Within r2SCAN, PtIrTi (No. 194) is found to have a formation energy of -0.84 eV per atom. The neutral Cu interstitial in SnIn<sub>2</sub>MnO<sub>6</sub> (No. 148) (30-atom host supercell) was studied in r2SCAN (remark: not the ground state), where its largest shift of a host atom equals 0.196 Å. Within PBEsol, Ga<sub>12</sub>Mg (No. 204) is found to have a bulk modulus of 58 GPa. SnCo (No. 194) was studied in MACE-MPA-0 (machine-learned potential), where its formation energy equals 0.01 eV per atom. In experiments on SnCo (P6/mmm), the formation enthalpy is -7 kcal/mol (298 K). Within HSE06, a Ge-on-Ga substitution in GaIn<sub>3</sub>As<sub>3</sub>Sb (No. 160) (1 out of 4) is found to have a computed gap between filled and empty levels of 0.000 eV. Within PBEsol, a (11-20)-oriented Co<sub>3</sub>Rh<sub>2</sub>Ru<sub>2</sub> surface (No. 160) (5.2 Å thin film) is found to have a net magnetic moment of 0.91 μB per atom. Hf substituting for Sc (14-fold site) in Mg4Sc3Ag (P4/mmm) (1 in 12) was studied in MS-B86bl (remark: doubtful: it includes the strain energy of another functional's geometry), where its substitution energy equals 0.67 eV. Within MACE-MPA-0 (machine-learned potential), Mn3ReAu4Ga8 (Fmm2) is found to have a volume of 16.3 Å³ per atom. An ultrathin sheet of Bi<sub>5</sub>SbS<sub>3</sub>Te<sub>6</sub> (No. 8) (1 monolayer) was studied in LDA (remark: doubtful), where its ionization potential equals 5.29 eV. Within SevenNet-l3i5 (machine-learned potential), FeY<sub>8</sub>Sb<sub>3</sub>TeSe<sub>3</sub> (No. 12) is found to have a volume of 27.9 Å³ per atom. Ge1 Si1 Sr1 Zn2 (No. 107) was studied in r2SCAN, where its lattice constant a equals 4.364 Å and its lattice constant c equals 10.29 Å. A Sn-on-P substitution (site 4 of 4) in RuSi<sub>4</sub>P<sub>4</sub> (No. 1) (1 out of 24) was studied in MS-PBEl (remark: doubtful: it includes the strain energy of another functional's geometry), where its substitution energy equals 3.12 eV. rubidium bromide (No. 160) was studied in PET-OMAD-S+D3(BJ) (machine-learned potential), where its volume equals 37.6 Å³ per atom. Measurements on RbBr (Fm-3m) find a volume of 40.65 Å³/atom (diffraction). Within LDA, a (100)-oriented Al<sub>2</sub>Ta<sub>3</sub> surface (No. 127) (17.3 Å thin film) (remark: doubtful: it includes the strain energy of another functional's geometry) is found to have a surface energy of 2.93 J/m². A neutral Ru-on-Ta antisite in TaRu5Al4 (P4/mmm) (40-atom cell) was studied in r2SCAN, where its mean outward shift of the defect site's first shell of neighbours equals 0.011 Å and its largest shift of a host atom equals 0.020 Å. Within HSE06, the (11-20) surface of BaNiGa2 (R-3m) (10.4 Å film) is found to have a work function of 3.02 eV.